Calculated properties

| compound | symmetry | system | method | remark | result | experiment |
|---|---|---|---|---|---|---|
| HgCd5SSe5 | R3, no. 146 | cadmium-site lithium (Li_Cd) (site 2 of 3), 1 in 10 | r²SCAN | - | lattice parameter a 7.397 Å; unit-cell edge length c 21.14 Å; doped-site bond distance d_avg, averaged over the 4 nearest neighbours 2.532 Å; relative variation of the volume per atom -1.842 % | - |
| InNiCoSb | Pmma, no. 51 | - | PBEsol+SOC | - | net magnetic moment μ 0.19 Bohr magnetons per atom | - |
| Rh4SrP3 | P4/mmm, no. 123 | phosphorus-site selenium (Se_P) (4-fold site), 1 in 12 | HSE | - | N(E) within ~0.4 eV of E_F 0.249 states/eV per atom | - |
| YBaSe2F | P4/mmm, no. 123 | - | r²SCAN | - | calculated largest spacing between adjacent energy levels near the Fermi level 1.981 eV; calculated occupied-unoccupied gap 1.981 eV | - |
| Al3Rh2Mn | P4/mmm, no. 123 | (110) surface, 8.3 Å film | HSE | doubtful: it includes the strain energy of another functional's geometry | γ_surf 1.70 J m-2 | - |
| InTi4SiC2 | P-6m2, no. 187 | - | vdW-DF2 | doubtful: it includes the strain energy of another functional's geometry | ΔE_f -0.62 eV/atom | - |
| Sn2TaSSe5 | Cm, no. 8 | - | rVV10 | - | N(E) within ~0.4 eV of E_F 0.277 states/eV per atom | - |
| NiRhSi2 | P4mm, no. 99 | - | AM05 | - | N(E) within ~0.4 eV of E_F 0.389 states/eV per atom | - |
| IrGe | Pnma, no. 62 | (110) surface, 6.0 Å film | HSE03 | - | calculated energy band gap 0.00 eV | bulk IrGe (Pnma): band gap = 0 eV (a metal, no gap) |
| In2PdZr | P4/mmm, no. 123 | - | AM05 | - | N(E) within ~0.4 eV of E_F 0.467 states/eV per atom | - |
| Nb2CrFe3 | P63/mmc | Sc substituting for Nb, 1 in 12 | SevenNet-0 (machine-learned potential) | - | substitution energy -0.36 eV | - |
| Ag4LaLi3 | C2/m, no. 12 | - | GGA-PBEsol | - | V/N 19.0 Å³/atom | - |
| Ga6Cu6Y | C2/m, no. 12 | gallium-site zinc (Zn_Ga) (site 3 of 3), 1 in 12 | GGA-PBEsol | - | N(E) within ~0.4 eV of E_F 0.261 states/eV per atom | - |
| WTiN2 | P3m1, no. 156 | neutral tungsten vacancy (V_W) (site 2 of 2), 32-atom cell | r²SCAN | - | N(E) within ~0.4 eV of E_F 0.518 states/eV per atom | - |
| Sc3Pd2Zn3 | P-62m | (10-10) surface, 6.0 Å film | r2SCAN+D3(BJ) | - | WF 3.46 eV | - |
| MnNa2SiSe4 | P-4, no. 81 | neutral sodium vacancy (V_Na) (site 1 of 3), 32-atom cell, from the pure elements | SevenNet-0 (machine-learned potential) | - | energy of formation 1.67 eV | - |